| crystal | symmetry | system | lab value | method | remark | result |
|---|---|---|---|---|---|---|
| Ga3AlPAs3 | Pm, no. 6 | - | - | GFN1-xTB (tight binding) | without LO-TO splitting | highest phonon wavenumber at q = 0 (without LO–TO splitting) 379 cm^-1 |
| PdCo | R-3m, no. 166 | under biaxial strain of -0.75% in the (0001) plane | unstrained PdCo (phase not stated): ordered moment = 2 μB (for Co, neutron diffraction) | AM05 | not the ground state | D(E) averaged from about 0.4 eV below to about 0.4 eV above EF 1.484 states/eV per atom; max. atomic spin moment ms 1.921 μ_B |
| TaNb3N4 | R-3m, no. 166 | - | - | r²SCAN | - | a-axis length 3.121 Å; lattice constant c 30.48 Å; mass density 9.990 g/cm³; average distance from each atom to its closest neighbor 2.193 Å; shortest N–neighbor distance in the first coordination shell 2.174 Å; distance from nitrogen to the furthest atom in its first coordination sphere 2.237 Å |
| TiCd | Pm-3m, no. 221 | - | TiCd (P4/nmm): volume = 18.88 Å³/atom (diffraction) | GGA-PBEsol | - | atomic volume 18.0 Å3/atom |